Compound; Symmetry; Method; Static dielectric constant; experiment
BiTaO4; Pnna; RPBE; 48; BiTaO4 (phase not stated): static permittivity = 43.5 (ceramic, microwave frequency)
orthoferrite FeTbO3; -; PBE; 53; static permittivity = 22.6 (orthorhombic perovskite, single crystal, along b, 300 K, infrared reflectivity fit)
CoTa2O6; P42/mnm; r2SCAN+D4, with HSE06's ε∞; 31; static permittivity = 29 (microwave dielectric measurement)
rocksalt BaSe; -; LDA; 14; static permittivity = 10.7
hambergite (Be2BO4H); -; B3LYP; 5; -
MoLi2O4; R-3, #148; HSE06; 5; static permittivity = 5.5 (ceramic, microwave frequency)
Cs2W3O12Te; P63, #173; PBE+D3; 22; -
BiSbTeSe2; R3m, #160; LDA; 90; BiSbTeSe2 (alloy, R-3m): static permittivity = 200 (in the basal plane, Drude-Lorentz fit of far-infrared reflectivity)
YIG (Fe5Y3O12); -; revPBE; 30; static permittivity = 15.7 (garnet)
MgTe2O5; Pbcn, #60; r2SCAN0; 14; static permittivity = 10.5 (ceramic, at 5.3 GHz)
B1 MgS; -; revPBE; 17; static permittivity = 11 (rock salt)
BaSm2ZnO5; Pnma; r2SCAN; 22; static permittivity = 19.5 (ceramic, at microwave frequency)
ceria (CeO2); Fm-3m, #225; BLYP; 33; static permittivity = 26 (bulk)
CaNb2O6; Pbcn; LDA; 19; static permittivity = 22.8 (298 K, component 11, at 5-500 kHz)
BaCuB2O5; C2; r2SCAN+U, with HSE06's ε∞; 8; static permittivity = 7.3 (ceramic, microwave frequency)
zincblende CuBr; -; PBE0; 6; static permittivity = 7.9 (γ, 298 K)